Simulation summary

[r²SCAN+rVV10] InAlSn3N4 (space group R3m): calculated band gap = 0.00 eV
[r²SCAN+rVV10] TiGeMoS4 (space group P3m1): volume = 18.9 Å³/atom
[r²SCAN+U] Cu8Al4CrGeO14 (space group Cm): formation energy = -1.92 eV/atom
[DFT (r2SCAN)] TiW3Mn4 (space group P-4m2): shear modulus = 80 GPa, Young's modulus = 200 GPa
[r²SCAN+rVV10] BaZr(BO3)2 (space group R-3c): density = 4.43 g/cm³, energy above competing phases = -10 meV/atom, cohesive energy = 7.01 eV/atom
[DFT (r2SCAN)] FeCr3TiTe6 (space group R3), (01-12) surface plane: surface energy = 0.46 J/m2
[DFT (r2SCAN)] CrB-type HfAl (space group Cmcm): formation energy = -0.45 eV/atom; vs experiment: formation enthalpy -79.79 kJ/mol, or -0.4135 eV/atom (direct synthesis calorimetry)
[DFT (r2SCAN)] Fe2Ni3Si3 (space group Cmcm): lead of parallel spins over the best other order = -55 meV per magnetic atom
[DFT (r2SCAN)] LaPrAl2O6 (space group R32), plane: (0 1 2), along: 1 0 0: ideal shear strength = 35.7 GPa, shear strain at the peak stress = 32 %
[DFT (r2SCAN)] Ti2W3C3 (space group R-3m), (10-14) surface: surface energy = 2.07 J/m2
[hybrid DFT (HSE06)] spinel Co3Se4 (space group Fd-3m): calculated band gap = 1.18 eV
[r²SCAN+rVV10] Fe3TaSe5 (space group P2_1/m): formation energy = -0.54 eV/atom
[hybrid DFT (HSE06)] MgCN2 (space group Cmcm): calculated band gap = 4.75 eV
[r²SCAN+rVV10] Zr2MoO7 (space group P2_1): formation energy = -2.98 eV/atom
[DFT (r2SCAN)] MgAl2SiN4 (space group Pmn2_1): bulk modulus = 199 GPa
[r²SCAN+U] Ca2W2O7 (space group I4_1/a): largest atomic moment = 0.47 μB, magnetisation = 0.17 T, lead of parallel spins over the best other order = 9 meV per magnetic atom
[r²SCAN+rVV10] V3NiSb5 (space group C2/m): volume = 20.2 Å³/atom
[DFT (r2SCAN)] PtBe (space group P2_13): shear modulus = 75.1 GPa, Young's modulus = 201 GPa
[r²SCAN+rVV10] CuNbCO5 (space group C2/m), NSP calculation: calculated least direct gap = 1.25 eV
[DFT (r2SCAN)] SrLa3SbSe4 (space group C2/c): formation energy = -2.06 eV/atom
[DFT (r2SCAN)] VTlH (space group Pmmn): density = 9.30 g/cm³, energy above competing phases = 71 meV/atom, cohesive energy = 3.15 eV/atom, states at Fermi level = 0.27 per eV per atom
[DFT (r2SCAN)] SnPO3Cl3 (space group P-1): mean voltage with Li down to 1.5 V = 2.74 V, capacity for Li down to 1.5 V = 463 mAh/g, change of volume with Li down to 1.5 V = 15 %, share of the capacity that fully reducing Sn could supply = 76 %
[r²SCAN+rVV10] CdZnB2As4 (space group I-42m): volume = 17.9 Å³/atom
[hybrid DFT (HSE06)] TiMoO4F2 (space group Pc): calculated band gap = 3.33 eV